When Sn2GeSi (P-4m2) (+2% uniaxial strain along [001]) is calculated with PBEsol, the theoretical bandgap is 0.00 eV.
Measurements on YC2 (I4/mmm) find a volume of 13.95 Å³/atom (diffraction). We ran LDA on hexagonal yttrium dicarbide (P6/mmm) and found that its atomic volume is 9.4 Å³/atom.
When zinc blende aluminum monophosphide is calculated with PET-OMAD-S (machine-learned potential), the GH is 42.87 GPa, the VRH-averaged elastic modulus E is 109.7 GPa, the stiffness matrix element C11 is 121.3 GPa, the stiffness matrix element C12 is 63.66 GPa, the stiffness matrix element C44 is 55.98 GPa and the highest Γ-point phonon frequency of the simulation cell is 431.8 1/cm.
We ran PBE on oldhamite (calcium monosulfide) (at 4 GPa) and found that its average electron effective mass is 0.40 m_0.
We ran PBEsol on rhombohedral Sr2PBr (R-3m) and found that its average electron effective mass is 0.43 m_0.
When RhCuAl2 (P3m1) is calculated with PET-MAD-S 1.6 (machine-learned potential), the bulk modulus B is 123 GPa.
When SiC (4H, P63mc) is measured, the thermal conductivity is 345 W/(m K) (single crystal, along c, 300 K, semi-insulating). When SiC (6H, P63mc) is measured, the thermal conductivity is 4.9 W/(cm K) (293 K, doping 1e17 cm-3). When SiC (α, P63mc) is measured, the thermal conductivity is 490 W/(m K) (in the basal plane). When 2H-carborundum is calculated with PET-OMat-S+D3(BJ) (machine-learned potential), the minimum optical phonon frequency ω_min at the Γ point (imaginary modes negative) is 258.9 1/cm, the average lattice thermal conductivity at 300 K is 523.5 W/(m K), the κL (⊥ c, 300 K) is 564.5 W/(m K), the c-axis lattice thermal conductivity at 300 K is 441.4 W/(m K) and the mean κ_lat of the monoisotopic crystal at T = 300 K is 591.5 W/(m K).
Experiment gives unstrained YB2 (P6/mmm) a volume of 11.98 Å³/atom (diffraction). We ran r²SCAN on AlB2-type YB2 (P6/mmm) (+1% uniaxial strain along [11-20]) and found that its atomic volume is 12.2 Å³/atom.
When AlB2-type hafnium diboride (P6/mmm) is calculated with PBEsol, the average DOS within approximately ±0.2 eV of the Fermi level is 0.099 states/eV per atom, the orientationally averaged unscreened plasma frequency is 4.666 eV, the intraband plasma energy for polarisation parallel to the basal plane is 4.748 eV, the Drude ħω_p (c-axis component) is 4.498 eV, the direction-averaged ρλ is 22.14 10⁻¹⁶ Ω m² and the (ρλ)_ab is 21.32 10⁻¹⁶ Ω m².
We ran r²SCAN on antifluorite dipotassium selenide and found that its theoretical smallest valence-to-conduction band gap at the same k-point is 2.791 eV.
When tetragonal YScAl2N4 (P4mm) is calculated with SCAN (remark: doubtful), the average electron effective mass is 0.29 m_0.
When rock salt magnesium monoxide (-1.5% biaxial strain in the (001) plane, other dimensions held) is calculated with rigid-ion Morse (force field), the E(ε) − E(0) is 5.710 meV atom⁻¹ and the avg. in-plane stress (+ = tension) is -6.708 GPa.
We ran PBEsol on HSE06 bands + SOC on Mg2ZnO3 (I4/mmm) (+2.25% biaxial strain in the (001) plane) and found that its μn (directional avg., T = 300 K) is 213.3 cm²/Vs, its directionally averaged electron mobility in the plane of the applied strain at T = 300 K is 214.4 cm²/Vs and its cross-plane electron mobility (normal to the strained plane, 300 K) is 211.1 cm²/Vs.
In the lab, LiCoO2 (R-3m) shows a volume of 8.04 Å³/atom (298 K, diffraction). We ran PBEsol on HT-lithium cobalt dioxide and found that its atomic volume is 7.9 Å³/atom.
When trigonal Al2PSb (P3m1) (at 2 GPa) is calculated with HSE06@PBE, the theoretical smallest valence-to-conduction band gap at the same k-point is 0.961 eV.
In experiments on Mg2Si (Fm-3m), the Debye temperature is 570 K (from elastic constants, resonant ultrasound). We ran PBEsol on cubic dimagnesium silicide (Fm-3m) and found that its longitudinal wave velocity of the polycrystalline aggregate is 7.668 km/s, its speed of sound (shear waves, polycrystal) is 4.813 km/s and its θD from elastic constants is 571.2 K.
We ran r²SCAN on TiNbSi (P3m1) and found that its θD from elastic constants is 328.5 K.
When Ag3Sb (Pmm2) is calculated with LDA, the average DOS within approximately ±0.2 eV of the Fermi level is 0.268 states/eV per atom and the average Fermi velocity is 9.437 10⁵ m/s.
When tetragonal LaCuAs2 (P4/nmm) is calculated with PET-OMAD-S (machine-learned potential) (remark: without LO-TO splitting), the maximum zone-center phonon frequency (no LO-TO splitting) is 200 1/cm.
In the lab, MgSiO3 (enstatite, Pbca) at ambient pressure shows a band gap of 8.8 eV (300 K, normal-incidence specular reflectance). When akimotoite (MgSiO3) (R-3) (at 6 GPa) is calculated with PBEsol, the theoretical smallest valence-to-conduction band gap at the same k-point is 6.461 eV.
We ran HSEsol on rhombohedral TiSiC2 (R3m) (-0.75% biaxial strain in the (0001) plane) and found that its theoretical bandgap is 2.00 eV.
When gray tin (elemental tin) (at 1 GPa) is calculated with PBE+D3(BJ), the average DOS within approximately ±0.2 eV of the Fermi level is 0.053 states/eV per atom.
Experiment gives CaF2 (Fm-3m) at ambient pressure a volume of 13.59 Å³/atom (298 K, diffraction). When cubic calcium difluoride (Fm-3m) (at 8 GPa) is calculated with PET-OMAD-S (machine-learned potential), the atomic volume is 12.3 Å³/atom.
In the lab, ZrAs (P63/mmc) shows a volume of 20.16 Å³/atom (diffraction). We ran WC on TiP-type zirconium monoarsenide and found that its atomic volume is 19.9 Å³/atom.
We ran LDA on cubic K2MgZnF6 (Fm-3m) (remark: doubtful) and found that its hole eff. mass (directional harmonic avg.) is 4.511 m_0.
When PbSe (Fm-3m) is measured, the volume is 28.67 Å³/atom (298 K, diffraction). When rock salt lead monoselenide (Fm-3m) is calculated with LDA, the atomic volume is 28.1 Å³/atom.
When tetragonal MgHgS2 (P-4m2) (+2% biaxial strain in the (001) plane, other dimensions held) is calculated with r²SCAN, the hole eff. mass (directional harmonic avg.) is 0.412 m_0, the E(ε) − E(0) is 7.233 meV atom⁻¹ and the avg. in-plane stress (+ = tension) is 2.373 GPa.
We ran PBEsol on trigonal AgCuSn2 (P-3m1) and found that its direction-averaged ρλ is 10.27 10⁻¹⁶ Ω m², its (ρλ)_ab is 9.042 10⁻¹⁶ Ω m², its ρλ along the c-axis is 14.09 10⁻¹⁶ Ω m², its Voigt-Reuss-Hill Poisson ratio ν_VRH is 0.337, its longitudinal wave velocity of the polycrystalline aggregate is 3.822 km/s and its speed of sound (shear waves, polycrystal) is 1.894 km/s.
Experiment gives KTaO3 (Pm-3m) a smallest direct gap of 4.15 eV (295 K, spectroscopic ellipsometry). When KTaO3 (Pm-3m) is calculated with HSE06@PBE, the theoretical smallest valence-to-conduction band gap at the same k-point is 4.525 eV.
When A15 V3Sb (Pm-3n) is calculated with PET-OMAD-S (machine-learned potential), the longitudinal wave velocity of the polycrystalline aggregate is 6.064 km/s, the speed of sound (shear waves, polycrystal) is 3.275 km/s and the θD from elastic constants is 446.9 K.
When unstrained AlAs (F-43m) is measured, the electron mass is 0.34 m_e (300 K, density-of-states, per valley). We ran LDA on zinc blende aluminium arsenide (+1% uniaxial strain along [001]) and found that its average electron effective mass is 0.32 m_0.
When rhombohedral Co4GeSi3 (R3) is calculated with PET-OMAD-S (machine-learned potential), the GH is 108.7 GPa, the VRH-averaged elastic modulus E is 278.8 GPa, the stiffness matrix element C11 is 359.8 GPa, the stiffness matrix element C12 is 139.2 GPa, the stiffness matrix element C13 is 141.6 GPa and the stiffness matrix element C33 is 363.1 GPa.